DFT results

crystal	space group	case	theory	result	observed
trigonal Cd5 Mg1 S2 Se4	P3m1	Ga_Cd defect (site 1 of 5), 6.67% Ga-doped	DFT-PBEsol	lattice parameter along the a axis 4.227 Å; unit cell dimension c 20.65 Å; ⟨d⟩ from the doped site to its 4 NNs 2.521 Å; relative change in volume per atom -0.325 %	-
trigonal Cr1 N3 Nb1 W1	P3m1	-	DFT-PBEsol	lattice parameter along the a axis 2.818 Å; unit cell dimension c 16.58 Å	-
tetragonal S1 Si1 Th1	I4/mmm	Ge_Si defect, 1/10 substitution	DFT-r2SCAN	lattice parameter along the a axis 3.917 Å; unit cell dimension c 17.21 Å; ⟨d⟩ from the doped site to its 8 NNs 2.951 Å; relative change in volume per atom 0.251 %	-
orthorhombic In1 N4 Sc3	Pmmm	-	DFT-r2SCAN	lattice parameter along the a axis 3.224 Å; b 4.557 Å; unit cell dimension c 6.417 Å	-
rhombohedral In1 N4 Y3	R-3m	Cd_Y defect (site 1 of 2), 1/12 substitution	DFT-r2SCAN	lattice parameter along the a axis 3.432 Å; unit cell dimension c 33.12 Å; ⟨d⟩ from the doped site to its 6 NNs 2.483 Å; relative change in volume per atom -0.428 %	-
trigonal Al2 Ge2 S5	P-3m1	-	rev-vdW-DF2	lattice parameter along the a axis 3.625 Å; unit cell dimension c 15.07 Å; density ρ 3.481 g/cm^3; nearest-neighbor distance averaged over all atoms 2.519 Å; average layer-to-layer distance 15.07 Å	-
Sn4Ge7Si	P3m1	-	DFT (LDA)	lattice parameter along the a axis 4.133 Å; unit cell dimension c 20.68 Å	-
trigonal Ga5 In1 N6	P3m1	-	DFT-PBE	lattice parameter along the a axis 3.274 Å; unit cell dimension c 16.08 Å	-
cubic Ba2 O6 Sn1 Ti1	Fm-3m	Ni_Sn defect, 1/4 substitution	DFT-PBE	lattice parameter along the a axis 8.139 Å; ⟨d⟩ from the doped site to its 6 NNs 2.000 Å; relative change in volume per atom -2.125 %	-
rock-salt tantalum(IV) carbide	Fm-3m	O_C defect, 1/16 substitution	DFT-PBE	lattice parameter along the a axis 4.482 Å; ⟨d⟩ from the doped site to its 6 NNs 2.391 Å; relative change in volume per atom 0.475 %	-
monoclinic As1 Ca4 I2 P1	C2/m	-	DFT-PBE	lattice parameter along the a axis 15.20 Å; b 4.355 Å; unit cell dimension c 7.548 Å; density ρ 3.504 g/cm^3; nearest-neighbor distance averaged over all atoms 3.003 Å; mean bond length at the As site for 6-fold coordination 2.918 Å	-
trigonal C1 Hf1 N2 Ti2	P3m1	-	DFT-PBE	lattice parameter along the a axis 3.112 Å; unit cell dimension c 7.560 Å	-
tetragonal Co1 Ni1 Si4	P4/mmm	-	DFT-PBEsol	lattice parameter along the a axis 3.775 Å; unit cell dimension c 5.324 Å	-
monoclinic Co4 Ru1 Si10	C2/m	Fe_Co defect (site 1 of 2), 1/8 substitution	DFT-PBE	lattice parameter along the a axis 6.747 Å; b 18.84 Å; unit cell dimension c 3.801 Å; ⟨d⟩ from the doped site to its 8 NNs 2.345 Å; relative change in volume per atom 0.092 %	-
trigonal Al2 In1 P3	P3m1	Cd_In defect, 1/4 substitution	DFT-PBEsol	lattice parameter along the a axis 3.937 Å; unit cell dimension c 9.793 Å; ⟨d⟩ from the doped site to its 4 NNs 2.496 Å; relative change in volume per atom -0.537 %	-
Sn2S3Se	P3m1	under +1% of biaxial strain in the (0001) plane	PBE+D3(BJ)	lattice parameter along the a axis 3.746 Å; unit cell dimension c 11.65 Å	-
orthorhombic Bi1 Ta1 Te4	Pmn2_1	-	DFT-PBEsol	lattice parameter along the a axis 3.843 Å; b 7.470 Å; unit cell dimension c 12.84 Å; density ρ 8.110 g/cm^3; nearest-neighbor distance averaged over all atoms 2.811 Å; minimum nearest-neighbour distance 2.691 Å	-
rhombohedral Cd2 Hg1 S5 Zn2	R3m	-	DFT-PBE	lattice parameter along the a axis 4.054 Å; unit cell dimension c 50.22 Å; density ρ 4.993 g/cm^3; nearest-neighbor distance averaged over all atoms 2.455 Å; minimum nearest-neighbour distance 2.347 Å	-
hexagonal C1 In1 Mg1 Zr1	P-6m2	B_C defect, 1/8 substitution	DFT-r2SCAN	lattice parameter along the a axis 3.396 Å; unit cell dimension c 14.90 Å; ⟨d⟩ from the doped site to its 6 NNs 2.318 Å; relative change in volume per atom 1.202 %	-
monoclinic Al4 Cu1 Ni1 Pt2	C2	Pb_Pt defect (next to 8 Al, 2 Cu, 1 Ni and 3 Pt), 1/8 substitution	DFT-PBE	lattice parameter along the a axis 5.760 Å; b 12.28 Å; unit cell dimension c 3.254 Å; ⟨d⟩ from the doped site to its 14 NNs 2.972 Å; relative change in volume per atom 4.498 %	-
monoclinic Ga4 In1 Sb5	Cm	Zn_Ga defect (site 2 of 4), 1/12 substitution	DFT-PBEsol	lattice parameter along the a axis 14.52 Å; b 4.350 Å; unit cell dimension c 10.71 Å; ⟨d⟩ from the doped site to its 4 NNs 2.605 Å; relative change in volume per atom -0.708 %	-
tetragonal Co1 Ni3 Si8	P4/mmm	Mn_Ni defect (site 2 of 2), 1/12 substitution	DFT (LDA)	lattice parameter along the a axis 3.754 Å; unit cell dimension c 10.63 Å; ⟨d⟩ from the doped site to its 8 NNs 2.279 Å; relative change in volume per atom -0.191 %	-
CsCNS	Pnma	-	DFT-r2SCAN	lattice parameter along the a axis 8.039 Å; b 6.301 Å; unit cell dimension c 8.413 Å; density ρ 2.977 g/cm^3; nearest-neighbor distance averaged over all atoms 1.793 Å; minimum nearest-neighbour distance 1.185 Å	a = 7.978, b = 6.332, c = 8.332 Å (diffraction, on the paper's own axes), density 2.98 g/cm³ (orthorhombic)
monoclinic Al1 Ga1 In2 N4	Pm	-	DFT-PBEsol	lattice parameter along the a axis 5.417 Å; b 3.317 Å; unit cell dimension c 5.806 Å	-